DFT results

At the hybrid DFT (HSE06) level, Au1 Rb1 Te1 (space group #51) shows a computed minimum vertical gap between the valence and conduction bands of 1.52 eV.
According to DFT-PBE, Ir3 Ti3 W2 (space group #193) has a volumetric mass density of 13.77 g/cc, a cohesive energy (E_coh) of 7.27 eV/atom and a Fermi-level density of states of 0.52 per eV per atom.
According to DFT-PBE, O5 Sb2 (space group #15) has a formation energy per atom of -1.19 eV/atom. When it is measured, the formation enthalpy is -971.9 kJ/mol (298 K).
According to r2SCAN+U, Fe1 Mo1 O4 (space group #109) has an atomic volume of 10.9 Å^3/atom.
According to DFT (r2SCAN), C1 Fe8 Zn2 (space group #65) has a modulus of elasticity in shear of 46.9 GPa and a Young's modulus of elasticity of 128 GPa.
At the r2SCAN+rVV10 level, Bi1 Mg1 Na1 (space group #129) shows a computed bandgap of 0.77 eV.
According to DFT (r2SCAN), the (1 1 0) surface of Ir2 Nb1 Rh1 (space group #123) has a surface energy per unit area of 3.11 J/m2.
At the DFT (r2SCAN) level, delta-Ni2Si shows a net magnetization of 0.00 μB per atom.
According to r2SCAN+U, Mg3 Mn1 Ni3 O8 (space group #166) has a net magnetization of 0.20 μB per atom.
At the DFT (r2SCAN) level, In1 Se6 U2 (space group #71) (remark: the magnetic order is undecided) shows a largest local moment of 2.02 Bohr magnetons, a magnetization of 0.00 T, a magnitude of the spin polarisation of the Fermi-level density of states of 0.0 % and an energy by which FM order is favored over the best competing order of -1 meV per magnetic atom.
According to r2SCAN+rVV10, AgAl2Cl7 (space group Cc) has an atomic volume of 25.7 Å^3/atom.
At the a Pourbaix diagram (r2SCAN+U, with tabulated energies of ions and oxides) level, Cl6 Cu1 Fe1 (space group #10) (pH: 7) shows a Pourbaix decomposition energy at pH 7 and 1.23 V of 0.70 eV/atom, a proportion of atoms other than O and H forming aqueous or gaseous species at 1.23 V and pH 7 of 75 % and a volume of oxygen-bearing solid decomposition products relative to the original volume at 1.23 V and pH 7 of 0.2.
At the DFT (r2SCAN) level, B4 Rh5 Sr2 (space group #69) shows a volumetric mass density of 7.76 g/cc, a decomposition energy (negative if stable) of 1 meV/atom, a cohesive energy (E_coh) of 5.69 eV/atom and a Fermi-level density of states of 0.41 per eV per atom.
According to r2SCAN+rVV10, Na4P2S7 (space group Cm) has an atomic volume of 22.0 Å^3/atom.
According to r2SCAN+rVV10, CsPaS3 (space group Pm-3m) has a modulus of elasticity in shear of 37 GPa and a Young's modulus of elasticity of 94 GPa.
At the DFT-PBE level, Ac1 Br4 Cs1 (space group #125) shows a formation energy per atom of -1.95 eV/atom.